Computed values

Q: What does HSE give for monoclinic K3PuBr7 (potassium plutonium bromide) (Cm)?
A: The calculated bandgap is 1.11 eV.

Task: estimate the r²SCAN result for orthorhombic Tl2CuMnS4 (thallium copper manganese sulfide) (Fddd).
Answer: calculated bandgap 0.52 eV

Task: estimate the HSE result for CsK2UF6 (R3).
Answer: calculated bandgap 1.65 eV

Task: estimate the HSE result for monoclinic C12H10FN3O (P21).
Answer: calculated bandgap 2.92 eV

Q: What does HSE give for ε-Cu3Sb?
A: The calculated bandgap is 0.00 eV.

When Al2SiO5 (Pnma) is measured, the band gap is 9.1 eV (single crystal, XPS valence edge plus core-level electron energy loss onset).
Task: estimate the GW (G₀W₀@r²SCAN) result for sillimanite (Al2SiO5).
Answer: calculated bandgap 8.69 eV

Q: What does HSE give for orthorhombic Y(HSeO3)(SeO3)·2H2O (P212121)?
A: The calculated bandgap is 6.14 eV.

In experiments on MnNi3 (ordered fcc, Pm-3m), the band gap is 0 eV (metallic, no gap).
Q: What does r²SCAN give for orthorhombic Mn-Ni compound MnNi3 (Pmmm)?
A: The calculated bandgap is 0.00 eV.

Q: What does HSE give for orthorhombic RbBa2OsO5 (rubidium barium osmium oxide) (Immm)?
A: The calculated bandgap is 2.59 eV.

Q: What does HSE give for triclinic P4S10 (P-1)?
A: The calculated bandgap is 3.35 eV.

Q: What does r²SCAN give for tetragonal LaIr2SnGe (lanthanum iridium tin germanide) (P4/nmm)?
A: The calculated bandgap is 0.00 eV.

Task: estimate the HSE result for trigonal CsAgTcBr6 (cesium silver technetium bromide) (P312).
Answer: calculated bandgap 2.21 eV

Q: What does HSE give for CsIBr6 (C2/m)?
A: The calculated bandgap is 1.89 eV.

Task: estimate the HSE result for monoclinic Cs2U2ZrSe6 (cesium uranium zirconium selenide) (C2/m).
Answer: calculated bandgap 0.37 eV

Task: estimate the r²SCAN result for cubic Hf-Pd-Ga compound Hf6Pd7Ga16 (Fm-3m).
Answer: calculated bandgap 0.00 eV

Task: estimate the HSE result for Tl2ScNpSe4 (P2/m).
Answer: calculated bandgap 1.18 eV